Formula	Space group	Method	Superconducting critical temperature T_c (anisotropic Migdal–Eliashberg) [K]	measured
PdBiSe	P213, no. 198	anisotropic Eliashberg theory in PBEsol	0.2	superconducting temperature 1 K
Zr2As3Se	P4mm, no. 99	anisotropic Eliashberg theory in PBEsol	0.0	-
Hg2TaHf2Ca	P4/mmm, no. 123	anisotropic Eliashberg theory in PBEsol	2.4	-
ZrRhGe	P-62m	anisotropic Eliashberg theory in PBEsol	6.0	-
Sn3SrBa3Si	Amm2, no. 38	anisotropic Eliashberg theory in PBEsol	0.0	-
Sn2InCa	P4/mmm, no. 123	anisotropic Eliashberg theory in PBEsol	3.0	-
ScTh2	I4/mmm, no. 139	anisotropic Eliashberg theory in PBEsol	1.5	-
IrRh2H	P-3m1, no. 164	anisotropic Eliashberg theory in PBEsol	0.7	-
B20 AlPd	-	anisotropic Eliashberg theory in PBEsol	0.0	-
MgLi3Si2	R3m, no. 160	anisotropic Eliashberg theory in PBEsol	0.0	-
Bi3Ba2	Immm, no. 71	anisotropic Eliashberg theory in PBEsol	3.6	superconducting temperature 4.4 K
PbTh	Fm-3m, no. 225	anisotropic Eliashberg theory in PBEsol	0.0	-